Simulation summary

CsCl-type AlNi; rev-vdW-DF2; isotropic shear modulus 73.7 GPa; isotropic Young's modulus 192 GPa; orientation-averaged Poisson's ratio 0.306; C11 214 GPa; C12 141 GPa; C13 141 GPa; vs measured: shear modulus = 71.5 GPa (polycrystal, 295 K), Young's modulus = 206 GPa (B2), Poisson's ratio = 0.318 (ultrasonic pulse-echo), C11 = 212 GPa (B2, single crystal, 298 K), C12 = 143.2 GPa (B2)
rock-salt CsF in Fm-3m; RPBE; isotropic shear modulus 7.67 GPa; isotropic Young's modulus 19.7 GPa; orientation-averaged Poisson's ratio 0.286; C11 25.1 GPa; C12 10.5 GPa; C13 10.5 GPa; vs measured: shear modulus = 9.61 GPa (NaCl structure, polycrystal, 298 K, Voigt-Reuss-Hill average of single-crystal constants, from single-crystal elastic constants), Young's modulus = 25.41 GPa (NaCl structure, polycrystal, 298 K, Voigt-Reuss-Hill average of single-crystal constants, from single-crystal elastic constants), Poisson's ratio = 0.323 (NaCl structure, polycrystal, 298 K, Voigt-Reuss-Hill average of single-crystal constants, from single-crystal elastic constants), C11 = 44.06 GPa (NaCl structure), C12 = 12.45 GPa (300 K)
rock salt AgCl; revPBE+D3; isotropic shear modulus 7.45 GPa; isotropic Young's modulus 21.3 GPa; orientation-averaged Poisson's ratio 0.427; C11 73.9 GPa; C12 35.5 GPa; C13 35.5 GPa; vs measured: shear modulus = 8.1 GPa (rocksalt), Young's modulus = 20 GPa, Poisson's ratio = 0.41 (cerargyrite), C11 = 60.1 GPa (single crystal, 293 K, ultrasonic), C12 = 36.4 GPa (rock-salt, single crystal, 300 K)
sperrylite (PtAs2); r2SCAN meta-GGA; isotropic shear modulus 99.3 GPa; isotropic Young's modulus 245 GPa; orientation-averaged Poisson's ratio 0.233; C11 332 GPa; C12 62.7 GPa; C13 62.7 GPa
α-Bi2Se3; rev-vdW-DF2; isotropic shear modulus 21.5 GPa; isotropic Young's modulus 53.4 GPa; orientation-averaged Poisson's ratio 0.243; C11 81.7 GPa; C12 22.7 GPa; C13 21.5 GPa; vs measured: Bi2Se3 (R-3m): Young's modulus = 58.6 GPa (film, polycrystalline, (00l)-textured, nanoindentation)
C16 Zr2Ni in I4/mcm; revTPSS; isotropic shear modulus 26.2 GPa; isotropic Young's modulus 73.8 GPa; orientation-averaged Poisson's ratio 0.406; C11 178 GPa; C12 135 GPa; C13 93.6 GPa; vs measured: C11 = 154.77 GPa (single crystal, 293 K), C12 = 128.2 GPa (single crystal, 293 K), C13 = 85.7 GPa (single crystal, 293 K); Zr2Ni (I4/mcm): Young's modulus = 76.82 GPa (polycrystal, film, nanoindentation)
hexagonal GaN; revPBE; isotropic shear modulus 102 GPa; isotropic Young's modulus 253 GPa; orientation-averaged Poisson's ratio 0.243; C11 312 GPa; C12 106 GPa; C13 74.6 GPa; vs measured: shear modulus = 118 GPa, Young's modulus = 294 GPa, Poisson's ratio = 0.18 (single crystal, 298 K), C11 = 360.7 GPa (wurtzite, 0 K, antenna-transmission acoustic resonance), C12 = 145 GPa (298 K), C13 = 92 GPa (wurtzite, single crystal, 303 K, resonant ultrasound spectroscopy with laser-Doppler interferometry)
barringerite (Fe2P); DFT (PBEsol); isotropic shear modulus 123 GPa; isotropic Young's modulus 314 GPa; orientation-averaged Poisson's ratio 0.279; C11 387 GPa; C12 188 GPa; C13 148 GPa
pyrite-type PtSb2 in Pa-3, cubic; LAK; isotropic shear modulus 61.0 GPa; isotropic Young's modulus 150 GPa; orientation-averaged Poisson's ratio 0.229; C11 206 GPa; C12 35.4 GPa; C13 35.4 GPa; vs measured: C11 = 260 GPa (pyrite, single crystal, 298 K, ultrasonic pulse-echo), C12 = 68 GPa (pyrite, single crystal, 298 K, ultrasonic pulse-echo)
AlV2C MAX phase in P63/mmc, hexagonal; r²SCANh; isotropic shear modulus 140 GPa; isotropic Young's modulus 339 GPa; orientation-averaged Poisson's ratio 0.210; C11 366 GPa; C12 97.1 GPa; C13 120 GPa; vs measured: shear modulus = 116 GPa, Young's modulus = 283 GPa (211 MAX phase), Poisson's ratio = 0.2 (211 MAX phase)
pseudobrookite Ti2MgO5; BLYP; isotropic shear modulus 70.3 GPa; isotropic Young's modulus 183 GPa; orientation-averaged Poisson's ratio 0.301; C11 286 GPa; C12 136 GPa; C13 99.2 GPa; vs measured: Young's modulus = 250 GPa (298 K)
marcasite-type FeSe2 in Pnnm, orthorhombic; r²SCAN+D4; isotropic shear modulus 105 GPa; isotropic Young's modulus 246 GPa; orientation-averaged Poisson's ratio 0.178; C11 253 GPa; C12 42.7 GPa; C13 83.6 GPa
rock-salt YS in Fm-3m; RPBE; isotropic shear modulus 40.4 GPa; isotropic Young's modulus 105 GPa; orientation-averaged Poisson's ratio 0.300; C11 209 GPa; C12 27.0 GPa; C13 27.0 GPa; vs measured: shear modulus = 48.9 GPa (from the elastic constants, on a single crystal), Young's modulus = 125.5 GPa (single crystal, isotropic average of ultrasonic single-crystal elastic constants), Poisson's ratio = 0.284 (NaCl type, polycrystal), C11 = 250 GPa, C12 = 20 GPa
rock salt TbN; r²SCAN+D4; isotropic shear modulus 132 GPa; isotropic Young's modulus 315 GPa; orientation-averaged Poisson's ratio 0.198; C11 360 GPa; C12 80.7 GPa; C13 80.7 GPa
rock salt NbC in Fm-3m, cubic; OFR2; isotropic shear modulus 209 GPa; isotropic Young's modulus 512 GPa; orientation-averaged Poisson's ratio 0.225; C11 677 GPa; C12 127 GPa; C13 127 GPa; vs measured: shear modulus = 200 GPa (cubic, 293 K), Young's modulus = 580 GPa, Poisson's ratio = 0.22 (cubic, 293 K), C11 = 620 GPa (rock salt, single crystal), C12 = 200 GPa (rock salt, single crystal)
Cr2Ca3Si3O12 in Ia-3d, cubic; r²SCAN+U; isotropic shear modulus 95.5 GPa; isotropic Young's modulus 239 GPa; orientation-averaged Poisson's ratio 0.253; C11 310 GPa; C12 86.6 GPa; C13 86.6 GPa; vs measured: shear modulus = 92 GPa (uvarovite, garnet, single crystal, 298 K), C11 = 304 GPa (uvarovite, garnet, single crystal, 298 K), C12 = 91 GPa (uvarovite, garnet, single crystal, 298 K)
fcc Pt; PBE+D3; isotropic shear modulus 62.3 GPa; isotropic Young's modulus 174 GPa; orientation-averaged Poisson's ratio 0.395; C11 343 GPa; C12 244 GPa; C13 244 GPa; vs measured: shear modulus = 62 GPa, Young's modulus = 172 GPa (in tension), Poisson's ratio = 0.39, C11 = 347 GPa (cubic, single crystal, 298 K), C12 = 250.7 GPa (cubic, single crystal)
MgCu2-type Al2Ce; PBE+D3; isotropic shear modulus 52.2 GPa; isotropic Young's modulus 128 GPa; orientation-averaged Poisson's ratio 0.227; C11 170 GPa; C12 32.3 GPa; C13 32.3 GPa; vs measured: Poisson's ratio = 0.168
chalcopyrite GaCuSe2 in I-42d, tetragonal; BEEF-vdW; isotropic shear modulus 26.6 GPa; isotropic Young's modulus 68.6 GPa; orientation-averaged Poisson's ratio 0.289; C11 76.6 GPa; C12 43.0 GPa; C13 43.4 GPa
NaClO3 in P213, cubic; revPBE; isotropic shear modulus 9.60 GPa; isotropic Young's modulus 24.2 GPa; orientation-averaged Poisson's ratio 0.259; C11 29.9 GPa; C12 10.1 GPa; C13 10.1 GPa; vs measured: shear modulus = 13.56 GPa (cubic, 298 K, Hill average of single-crystal constants, resonance), Poisson's ratio = 0.277 (cubic, 298 K, Hill average of single-crystal constants, resonance), C11 = 48.97 GPa (298 K, ultrasonic pulse superposition), C12 = 14.1 GPa (single crystal, 293 K, ultrasonic)
blythite (Mn5Si3O12); DFT-LDA; isotropic shear modulus 49.8 GPa; isotropic Young's modulus 135 GPa; orientation-averaged Poisson's ratio 0.355
hcp Lu; OFR2; isotropic shear modulus 34.9 GPa; isotropic Young's modulus 84.8 GPa; orientation-averaged Poisson's ratio 0.215; C11 99.6 GPa; C12 31.5 GPa; C13 21.3 GPa; vs measured: shear modulus = 27.2 GPa (single crystal, Hill average of measured single-crystal constants), Young's modulus = 68.6 GPa (hcp, 298 K), Poisson's ratio = 0.261 (hcp), C11 = 86.2 GPa (295 K, measured values compiled by Hearmon), C12 = 32 GPa (hcp, single crystal, 300 K, adiabatic), C13 = 28 GPa (hcp, single crystal, 300 K)
beta-K2SO4; optB88-vdW; isotropic shear modulus 19.8 GPa; isotropic Young's modulus 50.2 GPa; orientation-averaged Poisson's ratio 0.269; C11 69.0 GPa; C12 23.8 GPa; C13 22.3 GPa; vs measured: shear modulus = 17.4 GPa, Young's modulus = 44.1 GPa, Poisson's ratio = 0.27
antifluorite Mg2Ge; HSEsol; isotropic shear modulus 49.1 GPa; isotropic Young's modulus 114 GPa; orientation-averaged Poisson's ratio 0.163; C11 124 GPa; C12 22.9 GPa; C13 22.9 GPa; vs measured: shear modulus = 46.8 GPa (Voigt average from measured stiffnesses), C11 = 118 GPa (single crystal, 298 K, adiabatic), C12 = 23 GPa (single crystal, 298 K, adiabatic)
L12 AlZr3; rev-vdW-DF2; isotropic shear modulus 56.8 GPa; isotropic Young's modulus 144 GPa; orientation-averaged Poisson's ratio 0.268; C11 152 GPa; C12 79.2 GPa; C13 79.2 GPa; vs measured: Young's modulus = 135 GPa (L1_2)
hcp Ru; BLYP; isotropic shear modulus 163 GPa; isotropic Young's modulus 408 GPa; orientation-averaged Poisson's ratio 0.249; C11 480 GPa; C12 158 GPa; C13 155 GPa; vs measured: shear modulus = 173 GPa (hcp, 298 K, annealed), Young's modulus = 414 GPa (annealed), Poisson's ratio = 0.25 (hcp, 298 K, annealed), C11 = 563 GPa, C12 = 187.8 GPa (hcp), C13 = 167.4 GPa (hexagonal, single crystal, 293 K, ultrasonic)
YBCO (Ba2YCu3O7); revTPSS; isotropic shear modulus 63.2 GPa; isotropic Young's modulus 163 GPa; orientation-averaged Poisson's ratio 0.286; C11 236 GPa; C12 123 GPa; C13 70.4 GPa; vs measured: shear modulus = 63.1 GPa (corrected for porosity, extrapolated to 0 K, by ultrasonic pulse-echo measurement, on a polycrystal), Young's modulus = 182 GPa (orthorhombic, 300 K, self-flux grown, AFM force spectroscopy), Poisson's ratio = 0.26 (nominal oxygen content)
antifluorite Be2B; AM05; isotropic shear modulus 113 GPa; isotropic Young's modulus 271 GPa; orientation-averaged Poisson's ratio 0.198; C11 266 GPa; C12 91.4 GPa; C13 91.4 GPa; vs measured: shear modulus = 130 GPa (ceramic, contains BeO and BeB2 impurities, some porosity)
AuGa2 in Fm-3m; r²SCAN+D4; isotropic shear modulus 19.2 GPa; isotropic Young's modulus 53.9 GPa; orientation-averaged Poisson's ratio 0.405; C11 112 GPa; C12 86.0 GPa; C13 86.0 GPa
AlSb in F-43m; optB86b-vdW; isotropic shear modulus 29.3 GPa; isotropic Young's modulus 74.1 GPa; orientation-averaged Poisson's ratio 0.265; C11 79.5 GPa; C12 39.2 GPa; C13 39.2 GPa; vs measured: shear modulus = 31.1 GPa (zincblende, isotropic polycrystal average), Young's modulus = 79.4 GPa (zincblende, isotropic polycrystal average), Poisson's ratio = 0.268 (isotropic average of measured elastic constants), C11 = 89.39 GPa (sphalerite, 300 K, ultrasonic wave propagation), C12 = 44.2 GPa (300 K)
cubanite (CuFe2S3) in Pnma; HSE06+D3 (remark: D3 may have made this false); isotropic shear modulus 22.5 GPa; isotropic Young's modulus 61.0 GPa; orientation-averaged Poisson's ratio 0.354; C11 103 GPa; C12 47.1 GPa; C13 49.5 GPa
B1 SrTe; SCAN; isotropic shear modulus 23.4 GPa; isotropic Young's modulus 58.1 GPa; orientation-averaged Poisson's ratio 0.241; C11 88.2 GPa; C12 11.9 GPa; C13 11.9 GPa